DFT results

Bromine substituting for sulfur (Br$_{S}$) in 3R β-CuCNS (R3m) (substituted fraction x = 1/8) was studied in DFT (PBEsol), where its calculated largest eigenvalue gap in the neighborhood of the Fermi level equals 1.081 eV and its calculated gap between the highest occupied and lowest unoccupied levels equals 0.000 eV. When undoped CuCNS (beta, hexagonal (rhombohedral), R3m) is measured, the band gap is 3.6 eV (powder, UV-visible absorption).
Within evGW0@r2SCAN, a neutral O interstitial in zinc-blende InP (F-43m) (32-atom cell) is found to have a calculated largest eigenvalue gap in the neighborhood of the Fermi level of 1.170 eV and a calculated gap between the highest occupied and lowest unoccupied levels of 1.170 eV. In experiments on undoped InP (F-43m), the band gap is 1.29 eV (298 K).